formula	space group	system	theory	computed VBM–CBM gap [eV]	lab value
Nb3FeRh2	No. 123	-	HSE03	0.00	-
ordered Sn0.5Si0.5S2	No. 82	-	DSH	4.09	-
SrNbNO2	P4mm	-	GW (G₀W₀@PBE)	2.90	SrNbNO2 (phase not stated): band gap = 1.8 eV
ordered Ga0.625Al0.375Te0.125Se0.875	No. 156	-	HISS+SOC	0.99	-
Pb3MgGeTe5	R3m	-	hybrid DFT (HSE06)	0.97	-
barium indium oxide	No. 121	-	DSH	4.27	Ba2In2O5 (Ima2): optical gap = 2.94 eV (at an unstated temperature, by diffuse reflectance spectroscopy, on a polycrystal)
ordered In0.2Ga0.8P0.2As0.8	No. 160	-	DD-RSH-CAM	0.90	-
Mg2ZnC3N6	No. 12	-	GW (G₀W₀@PBE)	5.05	-
ordered AgIn0.5Ga0.5O2	No. 164	-	r2SCANh	1.57	-
β-trilithium antimonide	-	biaxially strained by +3% in the (001) plane, cell otherwise fixed	evGW0@PBEsol	1.22	unstrained Li3Sb (β, Fm-3m): band gap = 1.25 eV
Ti2Cu3Ga	No. 123	-	hybrid DFT (HSE06)	0.00	-
Nb3MoS8	No. 160	(0001) biaxial strain, ε = +1.5%	GFN1-xTB (tight binding)	0.00	-